Task: estimate the DFT (r2SCAN) result for Sn3AgPd12 in P4/mmm.
Answer: cell length a 4.006 Å and lattice parameter c 15.84 Å

Task: estimate the DFT-PBEsol result for IrBaAs2 (001) in Cmcm (11.3 Å thin film).
Answer: surface energy 0.8 J m-2

Task: estimate the DFT (r2SCAN) result for Hg7Se2Te5 in Cm.
Answer: enthalpy of formation -0.2 eV per atom

Task: estimate the HSE12s result for a neutral Sn interstitial in TaSn2S4Se2 in P-3m1 (36-atom cell).
Answer: density of states within about 0.4 eV of the Fermi energy 0.211 states/eV per atom

Task: estimate the DFT (r2SCAN) result for Zr_{Sb}^× in SnAlZr10Sb4 in C2 (32-atom supercell).
Answer: average outward movement of the atoms coordinating the defect site -0.021 Å and largest atomic shift in the host crystal 0.126 Å

Task: estimate the DFT (r2SCAN) result for scheelite-type SrMoO4 in I41/a.
Answer: enthalpy of formation -2.8 eV per atom
As measured, it has a formation enthalpy of -1561.1 kJ/mol (298 K).

Task: estimate the AM05 result for Pt2Nb3Ti4 (0001) in P-3m1 (8.4 Å thin film).
Answer: density of states within about 0.2 eV of the Fermi energy 1.827 states/eV per atom

Q: What does hybrid DFT (HSE06) give for a neutral O interstitial in BeH2 in I-42d (48-atom cell, from the pure elements) (remark: doubtful: it includes the strain energy of another functional's geometry)?
A: The E_form is -4.0 eV.

Q: What does DFT (r2SCAN) give for AgAu2Ge in Cmcm?
A: The density of states within about 0.4 eV of the Fermi energy is 0.296 states/eV per atom.

Q: What does DFT-PBEsol give for Bi_{Ti} (site 2 of 3) in CrTi2N3 in C2/m (dopant: Bi, 25%)?
A: The density of states within about 0.4 eV of the Fermi energy is 0.461 states/eV per atom, the spin polarization near the Fermi level is 9.50 %, the total magnetic moment per cell is 3.22 μ_B and the highest spin moment of any atom is 1.682 μ_B.

Task: estimate the optPBE-vdW result for AgBaSeF (100) in P4/nmm (8.6 Å thin film) (remark: doubtful: it includes the strain energy of another functional's geometry).
Answer: surface energy 0.7 J m-2

Q: What does PET-OMat-S (machine-learned potential) give for YPt2Ge in P63/mmc (remark: without LO-TO splitting)?
A: The ω_max(Γ) is 173 cm⁻¹.

Task: estimate the hybrid DFT (HSE06) result for the (010) surface of MgCd3S3Se in Cm (10.3 Å film).
Answer: EA 3.8 eV

Task: estimate the HSE06@PBE result for ordered CdS0.5Se0.5 (11-20) in P3m1 (8.4 Å thin film).
Answer: EA 4.1 eV

Q: What does PET-OMAD-S (machine-learned potential) give for KS in P-62m?
A: The enthalpy of formation is -1.0 eV per atom.
Experimentally, it has a formation enthalpy of -432 kJ/mol for K2S2 (powder, 298.15 K, National Bureau of Standards selected value from evaluated thermochemical measurements).

Task: estimate the hybrid DFT (HSE06) result for AlTi2 (10-10) in P6_3/mmc (15.6 Å thin film) (remark: doubtful: it includes the strain energy of another functional's geometry).
Answer: surface energy 2.4 J m-2